Calculated properties

Ba3Fe2O5 [No. 71]
functional: r²SCAN+U
cell volume per atom: 16.9 Å³ per atom

Ca2PbSnTe4 [I-4m2]
functional: r²SCAN+rVV10
cell volume per atom: 32.7 Å³ per atom

NbS2Cl2 [No. 12]
functional: r²SCAN+rVV10
cell volume per atom: 21.6 Å³ per atom
experimental value: volume 21.90 Å³/atom (diffraction)

bismuth diselenide [No. 12]
functional: HSE06+D3
cell volume per atom: 25.7 Å³ per atom